DFT results

With r2SCAN+rVV10, we obtain for a W(110)/ThO$_2$(111) (fluorite structure) stack an equilibrium interface separation d$_{eq}$ of 1.43 Å.
Calculations on bilayer MgIn$_2$Se$_4$ with r2SCAN+rVV10 yield an interfacial normal stiffness of 39.8 GPa/nm, an interlayer shear stiffness of 9.58 GPa/nm and a vertical separation Δz from the lower layer's top atom to the upper layer's bottom atom of 3.14 Å.
Calculations on hexagonal LaGaBi$_2$(11$\bar{2}$1) surface (P6/mmm, no. 191) with r2SCAN+rVV10 yield a surface energy γ of 0.9 J/m2.
Calculations on ZnAl$_2$O$_4$(100) [Fd$\bar{3}$m]/ZnCr$_2$O$_4$(100) [Fd$\bar{3}$m] with r2SCAN+rVV10 with HSE06 band edges yield a ΔE$_v$ (ZnAl$_2$O$_4$ relative to ZnCr$_2$O$_4$) of -1.15 eV and a ΔE$_c$ (ZnAl$_2$O$_4$ relative to ZnCr$_2$O$_4$) of 0.629 eV.
Calculations on P63/mmc InSe(0001) on P-3m1 La2O2Se(0001), fit 2 with r2SCAN+rVV10 with HSE06 band edges yield a ΔE$_v$ (InSe relative to La$_2$O$_2$Se) of -0.692 eV and a ΔE$_c$ (InSe relative to La$_2$O$_2$Se) of -2.83 eV.
Calculations on P-3m1 La2O3(0001) on P-3m1 CaZn2P2(0001) with r2SCAN+rVV10 with HSE06 band edges yield a ΔE$_v$ (La$_2$O$_3$ relative to CaZn$_2$P$_2$) of -3.07 eV and a ΔE$_c$ (La$_2$O$_3$ relative to CaZn$_2$P$_2$) of 0.712 eV.
With r2SCAN+rVV10, we obtain for SrCN$_2$(11$\bar{2}$0) [R$\bar{3}$m]/GaSb(110) [F$\bar{4}$3m] a work of interfacial separation of 0.643 J/m2, a shortest interatomic distance across the interface of 2.04 Å and an interface dipole of -2.33 eV.
With HSE06 + spin-orbit coupling, we obtain for the Si$_{1-x}$Ge$_x$ (x = 0.4375)–Ge heterointerface (substrate: Ge(001)) a ΔE$_c$ (Ge relative to Si$_{0.5625}$Ge$_{0.4375}$) of 0.395 eV, a ΔE$_v$ (Si$_{0.5625}$Ge$_{0.4375}$ relative to Ge) of -0.319 eV, a calculated band gap E$_g$ of Si$_{0.5625}$Ge$_{0.4375}$ of 0.640 eV and a calculated band gap E$_g$ of Ge of 0.716 eV.
With r2SCAN+rVV10, we obtain for Pa-3 MgSe2(100) on P4mm BaTiO3(100) a work of interfacial separation of 0.613 J/m2, a shortest interatomic distance across the interface of 1.99 Å and an interface dipole of 0.651 eV.
Calculations on tetragonal ZrCuSiAs (P4/nmm, no. 129) with r2SCAN yield a theoretical density of 6.62 g/cm³, an energy relative to competing phases of 14 meV/atom, an E$_{coh}$ of 4.96 eV atom⁻¹ and an electronic DOS g(E$_F$) of 0.15 per eV per atom.
With r2SCAN+rVV10, we obtain for BeSe(110) [F$\bar{4}$3m]/WSe$_2$(0001) [P6$_3$/mmc] a work of interfacial separation of 0.232 J/m2, a shortest interatomic distance across the interface of 3.52 Å and an interface dipole of -0.0377 eV.
Calculations on single-layer α-In$_2$Se$_3$ (octahedral In down) contacted by Au(111) with r2SCAN+rVV10 yield an unrelaxed interfacial cleavage energy of 0.713 J/m2, an interfacial separation d$_{int}$ of 2.59 Å, a contact work function of 5.18 eV and a VL shift on addition of the two-dimensional layer of -1.29 eV.
With r2SCAN+rVV10, we obtain for Ba$_2$Nb$_5$O$_9$(001) [P4/mmm]/Ru(10$\bar{1}$0) [P6$_3$/mmc] a work of interfacial separation of 2.79 J/m2, a shortest interatomic distance across the interface of 2.19 Å and a contact potential difference V$_{CPD}$ of -1.81 eV.
Calculations on the Al(111) [Fm$\bar{3}$m]/Ca$_4$Bi$_2$O(001) [I4/mmm] interface with r2SCAN+rVV10 with HSE06 band edges (remark: this method failed a lab check: a barrier's change between two metals on one substrate) yield an n-type barrier height of 0.678 eV and a p-type barrier height of 0.245 eV.
Calculations on Mo(100) (Im-3m)/BaSnF6(10-10) (R-3) with r2SCAN+rVV10 yield a shortest interatomic distance across the interface of 1.96 Å and an interface dipole of -0.852 eV.
With r2SCAN+rVV10 with HSE06 band edges, we obtain for I4/mmm HfH2(112) on P3121 AlPO4(0001) (remark: this method failed a lab check: a barrier's change between two metals on one substrate) an n-type barrier height of 2.81 eV and a p-type barrier height of 5.03 eV.
With r2SCAN, we obtain for Hf5BN4 (I4/m) a formation energy per atom of -1.7 eV atom⁻¹.
Calculations on L10 CuAu (P4/mmm) with r2SCAN yield a formation energy per atom of -0.1 eV atom⁻¹. As measured, it has a formation enthalpy of -18 kJ/mol, or -0.0932 eV per atom (at 320 K, by liquid tin solution calorimetry).
With r2SCAN+rVV10, we obtain for CoAl(110) [Pm$\bar{3}$m]/Fe$_3$Al(110) [Fm$\bar{3}$m] a work of interfacial separation of 5.17 J/m2, a shortest interatomic distance across the interface of 2.45 Å and a contact potential difference V$_{CPD}$ of 0.147 eV.
With r2SCAN+rVV10, we obtain for TiAlN$_2$(001) [P4/mmm] [rock salt (100)]/Ag$_2$F(10$\bar{1}$0) [P$\bar{3}$m1] a work of interfacial separation of 2.64 J/m2, a shortest interatomic distance across the interface of 1.73 Å and a contact potential difference V$_{CPD}$ of -2.39 eV.
Calculations on Ti$_2$AlN(0001) [P6$_3$/mmc]/TbZn(110) [Pm$\bar{3}$m], lattice match 3 with r2SCAN+rVV10 yield a work of interfacial separation of 3.30 J/m2, a shortest interatomic distance across the interface of 2.61 Å and a contact potential difference V$_{CPD}$ of 1.18 eV.
With r2SCAN+rVV10, we obtain for Pm-3m BaMoO3(100) on Fm-3m MgS(100) a shortest interatomic distance across the interface of 2.27 Å and an interface dipole of -0.659 eV.
Calculations on the InAs–InAs$_{1-x}$P$_x$ (x = 0.875) heterointerface (substrate: InP(001)) with HSE06 + spin-orbit coupling yield a ΔE$_c$ (InAs$_{0.125}$P$_{0.875}$ relative to InAs) of 0.415 eV, a ΔE$_v$ (InAs relative to InAs$_{0.125}$P$_{0.875}$) of 0.501 eV, a calculated band gap E$_g$ of InAs of 0.319 eV and a calculated band gap E$_g$ of InAs$_{0.125}$P$_{0.875}$ of 1.23 eV.
Calculations on Na(110) [Im$\bar{3}$m]/CaAg(010) [Cmcm] with r2SCAN+rVV10 yield a work of interfacial separation of 0.628 J/m2, a shortest interatomic distance across the interface of 3.28 Å and a contact potential difference V$_{CPD}$ of 0.148 eV.